Simulation summary

| crystal | space group | case | theory | V/N [Å³/atom] | measured |
|---|---|---|---|---|---|
| NaCrTeS₄ | P2/m | - | PBE | 23.8 | - |
| pyrophanite (MnTiO₃) | - | - | PBE+U | 11.5 | volume 10.89 Å³/atom (diffraction) |
| HfTiGe2 | Pmma | +3.6% biaxial strain in the (001) plane | MACE-MPA-0 (machine-learned potential) | 18.0 | - |
| cubic BaZrO₃ | Pm3̄m | uniaxially strained by +0.5% along [111] | PET-OMat-S (machine-learned potential) | 15.2 | unstrained BaZrO3 (Pm-3m): volume 14.73 Å³/atom (diffraction) |
| tetragonal WSi₂ | I4/mmm | uniaxially strained by -1.2% along [001] | PBE | 13.5 | unstrained WSi2 (I4/mmm): volume 13.48 Å³/atom (diffraction) |
| ordered InP₀.₅As₀.₅ | F4̄3m | under biaxial strain of -0.8% in the (001) plane | GFN1-xTB (tight binding) | 27.1 | - |
| ZrSnO₄ | P2/c | - | CHGNet 0.3.0 (machine-learned potential) | 14.5 | - |
| diamond-cubic Ge | - | pressurized to 2.5 GPa | PBE | 23.1 | Ge (Fd-3m) at ambient pressure: volume 22.64 Å³/atom (298 K, diffraction) |
| hcp Fe | P6₃/mmc | - | PBE | 10.3 | Fe (Im-3m): volume 11.64 Å³/atom (10 K, diffraction) |
| InGa₂P₃ | Imm2 | pressurized to 8 GPa | PBEsol | 19.9 | - |
| ScInN2 | P3m1 | -2% biaxial strain in the (0001) plane | PBEsol | 14.5 | - |
| NaCuCdTe₂ | P4̄m2 | - | PET-OMat-S (machine-learned potential) | 29.1 | - |
| BaSnO₂ | P4mm | under biaxial strain of -2.25% in the (001) plane | PBE | 19.7 | - |
| ZrSe | P6₃/mmc | - | PBEsol | 19.3 | - |
| MnFeGe | P6₃/mmc | under biaxial strain of +0.5% in the (0001) plane | CHGNet 0.3.0 (machine-learned potential) | 12.5 | - |
| wurtzite ZnO | P63mc | at 8 GPa | PBEsol | 11.3 | ZnO (P63mc) at ambient pressure: volume 11.90 Å³/atom (293 K, diffraction) |
| ordered Ba₀.₅Ca₀.₅FCl | R3̄m | pressurized to 4 GPa | PBE | 22.2 | - |
| HfTa2NbO8 | Imm2 | -0.8% biaxial strain in the (100) plane | PBE | 12.1 | - |
| Pb₄Zr₂Sb₂O₁₃ | Imm2 | pressurized to 6 GPa | r2SCAN | 14.0 | - |
| ordered GeS₀.₈Se₀.₂ | I4/mmm | - | rSCAN | 20.3 | - |
| HfMnZn | Ama2 | - | PBE | 15.2 | - |
| ordered BaZr₀.₅Ti₀.₅O₃ | Fm3̄m | under biaxial strain of -1.6% in the (110) plane | SevenNet-l3i5+D3(BJ) (machine-learned potential) | 13.7 | - |
| SnGe₆C | P3m1 | uniaxially strained by +1% along [0001] | LDA | 20.2 | - |
| K5CuSe3 | P-62m | -0.75% biaxial strain in the (0001) plane | PBEsol | 34.2 | - |